Ruddlesden–Popper Sr4V3O10, under biaxial strain of -0.5% in the (001) plane | GGA-PBE | calculated band gap 0.00 eV
ordered Ge0.5Sn0.5S0.5Se1.5, two-dimensional crystal | GGA-PBE | calculated band gap 0.29 eV
Ta3WMo4N4 (space group P4mm), under biaxial strain of -0.75% in the (001) plane | GGA-PBE | calculated band gap 0.00 eV
Pr2TiAlO6 (space group R-3), +0.5% uniaxial deformation along [0001] | GGA-PBE | calculated band gap 0.00 eV
ordered Sn0.25Ge0.5Si0.25O2 (space group C2) | GW (G₀W₀@PBE) | calculated band gap 5.46 eV
ordered Hf0.4Zr0.2Ti0.4S2, two-dimensional crystal | HSE | calculated band gap 1.39 eV
LaAlO3 (space group Imma), strained +2.25% in shear between [100] and [010] | HSE06@PBE | calculated band gap 5.89 eV; vs lab value: unstrained LaAlO3 (perovskite, R-3c): band gap 5.6 eV
In2GaP3 (space group P3m1), under biaxial strain of +1% in the (0001) plane | PBEsol+D3 | calculated band gap 0.36 eV
GeSiC2 (space group Pmm2) | LAK | calculated band gap 0.00 eV
TaVS5 (space group I4mm), external pressure of 1 GPa | PW91 | calculated band gap 0.00 eV
GeSnS2Se2, sheet | GGA-PBE | calculated band gap 0.29 eV
CsCl-type LaHg (space group Pm-3m), +1.5% biaxial strain in the (001) plane | r2SCAN+D4 | calculated band gap 0.00 eV
Tl3SbS3 (space group R3m) | GGA-PBEsol | calculated band gap 1.13 eV; vs lab value: band gap 1.48 eV (direct)
GeSb2Se4, two-dimensional crystal | HSE06@PBE | calculated band gap 0.49 eV
antifluorite K2Te, strained +2.25% in shear between [001] and [110] | r2SCAN+D3(BJ) | calculated band gap 2.83 eV
B3P2As (space group Cm) | GGA-PBEsol | calculated band gap 0.89 eV
TiTa2NbRu4 (space group Cmmm) | GGA-PBEsol | calculated band gap 0.00 eV
Cu4OS (space group P-43m) | HSE | calculated band gap 1.98 eV
La2Ti2O7 (space group Cmc2_1), strained +1.2% in shear between [010] and [100] | HSE | calculated band gap 4.44 eV; vs lab value: unstrained La2Ti2O7 (monoclinic perovskite, P21): band gap 3.8 eV
TeSe5 (space group C2), C2 site ordering, fraction of unlike pairs = 33% | LDA (remark: doubtful: the gap is so narrow that the bands may be crossed or inverted) | calculated band gap 0.12 eV
BP (space group F-43m), constrained to the BAs lattice | GW (G₀W₀@PBE) | calculated band gap 2.17 eV; vs lab value: unstrained BP (F-43m): band gap 2.0 eV (300 K)
A15 Nb3Ge (space group Pm-3n) | rev-vdW-DF2 | calculated band gap 0.00 eV; vs lab value: band gap 0 eV (a metal, no gap)
ordered BaHf0.5Ti0.5O3 (space group Pmm2), external pressure of 3 GPa | HSE03 | calculated band gap 3.67 eV; vs lab value: BaHf0.5Ti0.5O3 (alloy, amorphous): optical gap 4.6 eV (film, direct allowed transition fit, spectroscopic ellipsometry)
HfSiO4 (space group P4/mmm), constrained to the HfVO4 lattice | LAK | calculated band gap 0.60 eV; vs lab value: unstrained HfSiO4 (amorphous): band gap 6.0 eV